Simulation summary

When MnGaAl₃O₇ (Cmme) is calculated with PBE+U, the largest spin moment on one atom is 4.720 μB.
When ordered In₀.₅Ga₀.₅Se (I222) is calculated with RPBE, the hole mass (harmonic mean over directions) is 0.569 m_e.
We ran GGA-PBEsol on InAuNiSn (P3m1) and found that its calculated band gap is 0.00 eV.
We ran GGA-PBE on Sr₂TiPbO₆ (Fm3̄m) (at the lattice parameters of Ba₂TiPbO₆) and found that its calculated band gap is 1.20 eV.
When Mn₃NiO (P4/mmm) is calculated with GGA-PBE, the net magnetic moment is 1.52 μB/atom.
When ordered Ga₁.₅Al₀.₅O₃ (Cm) (+1% strain applied along the [010] axis) is calculated with HSE06@PBE, the calculated band gap is 4.49 eV. Experimentally, Ga1.5Al0.5O3 (alloy, monoclinic beta, C2/m) has a band gap of 5.15 eV (film, XPS energy loss onset).
When Sn2Ge3Si3 (Cm) (+1% uniaxial strain along [100]) is calculated with GGA-PBE, the calculated band gap is 0.00 eV.
We ran GGA-PBE on AuIn (Cmmm) (at 6 GPa) and found that its lattice constant a is 5.227 Å, its lattice constant b is 5.229 Å, its lattice constant c is 2.910 Å, its density is 13.02 g/cm³, its mean distance to the nearest neighbour is 2.910 Å and its shortest distance from Au to its first shell of neighbours is 2.910 Å.
We ran GGA-PBE on Sr₂HfSnO₆ (P4/m) (remark: doubtful) and found that its mean electron effective mass is 0.38 m_e.
When tetragonal WO₃ (P4/nmm) is calculated with GGA-PBE, the shear modulus (Hill average) is 90.91 GPa, the Young's modulus (Hill average) is 226.9 GPa, the elastic constant C11 is 336.0 GPa, the elastic constant C12 is 187.6 GPa and the elastic constant C13 is 81.57 GPa.
When a sheet of TiSnSSe3 (+2% uniaxial strain along a shortest lattice vector) is calculated with DFT-LDA, the lowest optical phonon at the zone centre (negative if imaginary) is 58.67 cm⁻¹.
We ran GGA-PBEsol on RbBaInP2 (P-4m2) and found that its volume is 39.0 Å³/atom.